Simulation summary

With DFT (PBEsol), we obtain for Rb2NaRhI2Br4 in C2/m, no. 12 an ε(0) of 8.
With r2SCAN-L, we obtain for antifluorite K2Te a volume per atom of 45 Å^3/atom. Experimentally, it has a volume of 45.15 Å³/atom (diffraction).
Calculations on RbMgTlF4 in I4mm, no. 107 with DFT (r2SCAN) yield an ε(0) of 14.
Calculations on AgAl3As2Te2 in P-4m2, no. 115 ((100) in-plane biaxial strain of +1.6%) with PBEsol+D3(BJ) yield a volume per atom of 26 Å^3/atom.
Calculations on NbRhCu4 in F-43m, no. 216 (under 9 GPa) with DFT (r2SCAN) (remark: without LO-TO splitting) yield a maximum zone-center phonon frequency (no LO-TO splitting) of 417 1/cm.
With revPBE0, we obtain for Rb2NaTcO4 in I-4, no. 82 a volume per atom of 19 Å^3/atom.
Calculations on Sr3CuAg2As3 in R32, no. 155 ((10-10) biaxial strain, ε∥ = -3%, ε⊥ = 0) with PBEsol+D3(BJ) yield a calculated band gap of 0.0 eV.
Calculations on Ag4Au2In in Cm, no. 8 with DFT (r2SCAN) yield a formation enthalpy of -0.1 eV/atom.
With MACE-MPA-0 (machine-learned potential), we obtain for SrPd3Au2 in Cmmm, no. 65 a volume per atom of 20 Å^3/atom.
Calculations on AgCuAl2 in P63mc, no. 186 (lattice fixed to that of IrCuAl2) with DFT (PBEsol) yield a D(E) averaged from about 0.2 eV below to about 0.2 eV above EF of 0.221 states/eV per atom.
Calculations on ordered CsGeTe0.5Se0.5S2 in P1, no. 1 with r2SCAN+D3(BJ)-ATM (remark: doubtful: it includes the strain energy of another functional's geometry) yield a formation enthalpy of -0.8 eV/atom.
Calculations on YMnSi in P4/nmm, no. 129 with r2SCAN+D3(BJ) yield a magnetization M of 0.7 μB per atom.
With DFT (PBEsol), we obtain for beta-SbO2 a volume per atom of 13 Å^3/atom. In experiments on it, the volume is 12.66 Å³/atom (diffraction).
Calculations on PbO2 in I41/amd with revTPSS yield a D(E) averaged from about 0.4 eV below to about 0.4 eV above EF of 0.745 states/eV per atom.
With DFT (r2SCAN), we obtain for Hf5Ni in P4/mmm, no. 123 (lattice fixed to that of Hf5Pd) (remark: without LO-TO splitting) a maximum zone-center phonon frequency (no LO-TO splitting) of 136 1/cm.
With hybrid DFT (HSE06), we obtain for Ir3Co in Pm-3m (remark: doubtful: a missing or small moment may come from starting with too little spin, or none) a lowest optical phonon frequency at Γ (imaginary shown as negative) of 114.2 1/cm.